Simulation summary

With DFT (PBEsol), we obtain for orthorhombic tungsten(VI) oxide (WO3) in Pbcm a V/N of 13.9 Å^3/atom. In the lab, WO3 (P21/c) shows a volume of 13.24 Å³/atom (diffraction). Calculations on tetragonal IrRu2W in P4/mmm with r2SCAN meta-GGA yield a V/N of 14.2 Å^3/atom.